DFT results

crystal  symmetry  case  measured  method  remark  result
CuMn₃O₄  Fmmm, No. 69  -  -  WC  -  electronic density of states near the Fermi level (within about 0.4 eV) 0.422 states/eV per atom; spin polarisation near the Fermi level -22.42 %; largest local spin magnetic moment μ_spin 3.372 μB
3R beta-CuCNS  R3m  Se substituting for N, 1 in 13  undoped CuCNS (beta, hexagonal (rhombohedral), R3m): band gap 3.6 eV (powder, UV-visible absorption)  HSE  -  calculated largest gap near E_F 1.354 eV; total magnetic moment per cell 1 μB; largest local spin magnetic moment μ_spin 0.351 μB
In2SSe2  I41md  Cd substituting for In, 1 in 12  -  r²SCAN  doubtful  calculated largest gap near E_F 1.668 eV
WC-type NbN  -  Pt-for-Nb substitution, 1 of 18 replaced  -  SOGGA  -  electronic density of states near the Fermi level (within about 0.4 eV) 0.158 states/eV per atom
PtRb₄As₂  R3̄m, No. 166  -  -  PET-OMat-S (machine-learned potential)  -  lowest zone-centre optic mode frequency (negative when imaginary) 36.74 1/cm
Zn₃Cd₂MgO₆  P31m, No. 157  -  -  HSE  -  harmonic average of the effective mass of holes over crystal directions 0.775 m_e
Ga₃InAs₄  P3m1, No. 156  neutral In vacancy, pure-element reservoirs, 32-atom supercell  -  HSE  doubtful: it includes the strain energy of another functional's geometry  formation enthalpy 3.51 eV
Bi₃In₃Se₈  R3̄m, No. 166  Pb-for-Bi substitution, 1 of 6 replaced  -  GGA-PBEsol  -  electronic density of states near the Fermi level (within about 0.4 eV) 0.202 states/eV per atom
Au₂ZrMg₃ (110)  Pmc2₁, No. 26  t_film = 4.0 Å  -  HSE  -  workfunction 3.64 eV
In₂NiCo₅  I4/mmm, No. 139  -  -  HSE  -  electronic density of states near the Fermi level (within about 0.4 eV) 0.375 states/eV per atom; spin polarisation near the Fermi level -30.71 %; largest local spin magnetic moment μ_spin 1.757 μB
HfSr₂S₄ (100)  Pbam, No. 55  t_film = 14.6 Å  -  r²SCAN  -  calculated E_gap 1.93 eV
Mo₄W₅Nb (110)  P4/mmm, No. 123  t_film = 8.9 Å  -  r2SCAN+SOC  doubtful: it includes the strain energy of another functional's geometry  E_surf 3.22 J m-2